DFT results

1. tetragonal ordered Rb0.5Li0.5GaS2 [I-4, No. 82]: DD-RSH-CAM computed band gap 4.33 eV
2. rhombohedral In2Al5As4Sb3 [R3m, No. 160]: LC-ωPBE computed band gap 4.75 eV
3. triclinic Hg3Sb2I2 [P-1, No. 2]: vdW-DF3-opt2 computed band gap 0.00 eV
4. trigonal AgC2N3, uniaxial [1-100] strain of +2%: DFT-r2SCAN computed band gap 3.72 eV
5. monoclinic ordered Cs0.5K1.5AuBi [Pm, No. 6]: mBEEF computed band gap 0.98 eV
6. TaNbCu3Al3 [P4mm]: r2SCAN+rVV10+SOC computed band gap 0.00 eV
7. monoclinic Ba4AgAs [P2/m, No. 10]: SOGGA computed band gap 0.00 eV
8. In3AlAsSb3 [Pm]: DFT-r2SCAN (remark: doubtful: the gap is so narrow that the bands may be crossed or inverted) computed band gap 0.05 eV
9. hexagonal ZrAuAl [P63/mmc, No. 194], uniaxial [11-20] strain of -3%: DFT (LDA) computed band gap 0.00 eV
10. HfZrGe2O8 [I-4m2], +1.6% biaxial strain in the (100) plane: DD-r2SCANH computed band gap 7.17 eV
11. Y3Bi5O4 [C2]: DFT-HSE06 computed band gap 0.00 eV
12. rhombohedral CrAlH6 [R-3, No. 148]: DFT-HSE06 computed band gap 2.75 eV
13. orthorhombic MgGaAsO [Pca21, No. 29]: DFT (LDA) computed band gap 0.80 eV
14. trigonal InAl2N3 [P3m1, No. 156]: MN15-L computed band gap 1.23 eV
15. Mg2HgO3 [R-3m]: DFT-r2SCAN computed band gap 2.13 eV
16. trigonal CuO [P3m1, No. 156]: r2SCAN+D3(BJ) (remark: doubtful: a missing or small moment may come from starting with too little spin, or none) computed band gap 0.00 eV
17. tetragonal GaPO4 [I-4, No. 82], uniaxial strain ∥ [110]: +1.5%, transverse dimensions constant: DSH computed band gap 9.85 eV; vs experimental value: unstrained GaPO4 (P3121): band gap 7.1 eV
18. trigonal BS [P-3m1, No. 164]: PBEsol0 computed band gap 3.63 eV; vs experimental value: BS (rhombohedral (r-BS), R-3m): optical gap 3.1 eV (powder, absorption onset at 400 nm, p-type, UV-vis absorption)
19. monoclinic Ca2CdC3N6 [C2/m, No. 12]: rSCAN computed band gap 3.36 eV
20. K2NiF4-type Rb2ZnF4: DFT-HSE06 computed band gap 6.66 eV
21. tetragonal Ca2VO4 [I4/mmm, No. 139]: PBEsol+SOC computed band gap 0.00 eV
22. rhombohedral BaLaTe2 [R-3m, No. 166], (0001)-plane biaxial strain: +1%: DFT-r2SCAN computed band gap 0.00 eV
23. hexagonal ScZrAg4Ga2 [P-6m2, No. 187]: DFT-HSE06 computed band gap 0.00 eV
24. orthorhombic Ba3Sr4O7 [Immm, No. 71]: AM05 computed band gap 2.42 eV